Simulation summary

DFT-PBE predicts that NiNaTe2 (C2/c) has a DOS within ~0.2 eV of E_F of 0.748 states/eV per atom, a spin polarisation in the vicinity of the Fermi level of -13.61 % and a max. atomic spin moment m_s of 0.171 μ_B. DFT-PBE gives Cu2AgPd (P4/mmm) a DOS within ~0.2 eV of E_F of 0.292 states/eV per atom. DFT (LDA) gives TaNb2CN2 (I4mm) a DOS within ~0.2 eV of E_F of 0.435 states/eV per atom. DFT-PBEsol gives W2Ta3N5 (Amm2) (fixed Ta3Nb2N5 cell) a DOS within ~0.2 eV of E_F of 0.366 states/eV per atom. MS2 gives FeNi (P4mm) (relaxed from P4mm) a DOS within ~0.2 eV of E_F of 0.690 states/eV per atom, a spin polarisation in the vicinity of the Fermi level of -53.71 % and a max. atomic spin moment m_s of 2.805 μ_B. Experimentally, FeNi (alloy, Fm-3m) has an ordered moment of 2.6 μB (for Fe, neutron diffuse scattering). DFT-r2SCAN predicts that NbWO4 (Cmmm) ((001) in-plane biaxial strain of +4.5%, no out-of-plane cell relaxation) has a DOS within ~0.2 eV of E_F of 0.496 states/eV per atom. vdW-DF predicts that Ta4GeC3 (P-43m) has a DOS within ~0.2 eV of E_F of 0.367 states/eV per atom. DFT-PBEsol gives CuMgPI (Pmm2) (at 1 GPa) a DOS within ~0.2 eV of E_F of 0.511 states/eV per atom and an avg. Fermi velocity v_F of 3.441 10⁵ m/s. DFT-PBE gives Ni4Fe2GeSi (P4/mmm) (+2% (001) biaxial strain) a DOS within ~0.2 eV of E_F of 1.044 states/eV per atom, a spin polarisation in the vicinity of the Fermi level of -50.70 % and a max. atomic spin moment m_s of 2.444 μ_B. DFT-PBEsol predicts that MoCSi (I4mm) (-0.8% (001) biaxial strain) has a DOS within ~0.2 eV of E_F of 0.406 states/eV per atom, an avg. Fermi velocity v_F of 4.869 10⁵ m/s, an energy relative to the unstrained structure of 1.722 meV atom⁻¹ and a ⟨σ_∥⟩ (tension positive) of -3.139 GPa. PW91 gives VTiSi2 (Immm) (+2% [001] uniaxial strain) a DOS within ~0.2 eV of E_F of 0.644 states/eV per atom and an avg. Fermi velocity v_F of 4.033 10⁵ m/s. rev-vdW-DF2 gives Hf3CN2 (Immm) a DOS within ~0.2 eV of E_F of 0.263 states/eV per atom.